CaPm30N30S [R-3] by r2SCAN meta-GGA => mass density 7.74 g cm⁻³
Cs3TlPb4O6 [P21/m] by DD-RSH-CAM => computed DD-RSH-CAM band gap 4.24 eV
Hf2Nb4Ge6Sb5Te [P4mm] by r2SCAN meta-GGA => computed bandgap energy 0.0 eV
Lu2S3 [R-3m] by HSE06 hybrid DFT => computed minimum direct band gap 3.71 eV, computed band gap in the presence of spin-orbit coupling 3.09 eV [observed: Lu2S3 (R-3c): band gap = 3.44 eV (295 K, optical absorption edge)]
Ta9S [Amm2] by r2SCAN+D4 => atomic volume 17 Å³/atom
Fe3GaB2 [P6/mmm] by r2SCAN meta-GGA => atomic volume 11 Å³/atom
KAg [Fm-3m] by r2SCAN+rVV10 => mass density 3.10 g cm⁻³, atomisation energy per atom 1.75 eV atom⁻¹
VGe2 [P6222] by r2SCAN+rVV10 => G 118 GPa, Young's modulus E 280 GPa
CdIn2GeN4 [I-42m] by DD-r2SCANH with spin-orbit coupling => bandgap difference (lowest direct − fundamental, DD-r2SCANH) 0.00 eV
Cu2HgGeTeSe3 [Cm] by HSE06 hybrid DFT => computed minimum direct band gap 0.46 eV, computed band gap in the presence of spin-orbit coupling 0.34 eV
half-Heusler TaCoSn by DFT (PBEsol) => atomic volume 17 Å³/atom
CaSb2O4 [C2/m] by r2SCAN meta-GGA => formation energy from the elements -2.0 eV atom⁻¹
Y3PdAu [Pmc21] by r2SCAN meta-GGA => net magnetic moment μ 0.0 μB/atom
RbAu [P63/mmc] by r2SCAN meta-GGA => net magnetic moment μ 0.0 μB/atom
CaIrZn [Cmcm], (0 2 1) surface plane by r2SCAN meta-GGA => WF 3.1 eV
Nd2NiO4 [I4/mmm], neutral O vacancy (V_O) by r2SCAN+U (remark: 4f moments left out) => ΔM_tot per vacancy 0.00 μ_B
NbO [Pm-3m], (1 0 0) surface plane by r2SCAN meta-GGA => surface energy per unit area 1.7 J/m²
orthorhombic Bi2SiO5 [Cmc21] by DD-r2SCANH with spin-orbit coupling => bandgap difference (lowest direct − fundamental, DD-r2SCANH) 0.07 eV
Na2Li2MgB4 [P-3m1] by r2SCAN+rVV10 => formation energy from the elements -0.1 eV atom⁻¹
NiAlCrO4 [Imma] by r2SCAN+U => decomposition energy (negative if stable) 32 meV atom⁻¹
Ho4IrAl [F-43m] by r2SCAN meta-GGA => formation energy from the elements -0.6 eV atom⁻¹
Li2NiHfO4 [P4122] by r2SCAN+U => net magnetic moment μ 0.0 μB/atom
CaFe2As2 [I4/mmm] by r2SCAN meta-GGA => G 24 GPa, Young's modulus E 63 GPa
Rb4InHf2SnTaO12 [P3m1] by r2SCAN meta-GGA => computed minimum direct band gap 3.72 eV